Computed values

MACE-MPA-0 (machine-learned potential) predicts that Ge7S5Se2 [C2/m] has a volume of 21.0 Å³ per atom.

DFT (PBEsol) gives Hg3TeSe2 [Cmc21] (-1% uniaxial strain along [001]) a volume of 30.7 Å³ per atom.

DFT (PBEsol) predicts that CuIr7 [Fm-3m] has a calculated band gap of 0.00 eV.

GFN1-xTB (tight binding) gives WIr7 [Fm-3m] a shear modulus (Hill average) of 127.7 GPa, a Young's modulus (Hill average) of 321.4 GPa, an elastic constant C11 of 373.4 GPa, an elastic constant C12 of 145.3 GPa, an elastic constant C44 of 137.8 GPa and a Poisson's ratio (Hill average) of 0.258.

DFT (PBEsol) gives Hg2CuTi-type Ti2FeGa an elastic constant C44 of 53.17 GPa and a Poisson's ratio (Hill average) of 0.423.

r²SCAN+D3(BJ) predicts that C6H16O14 [P-1] (at 1 GPa) has a volume of 7.0 Å³ per atom. When C6H16O14 (P-1) at ambient pressure is measured, the volume is 7.50 Å³/atom (295 K, diffraction).

PBEsol+SOC gives Ga2NAs [R3m] (+1.6% biaxial strain in the (0001) plane, other dimensions held) a density of states within about 0.2 eV of the Fermi level of 0.119 states/eV per atom.

hybrid DFT (HSE06) predicts that Sr4AuHg3 [Pmm2] has a volume of 33.5 Å³ per atom.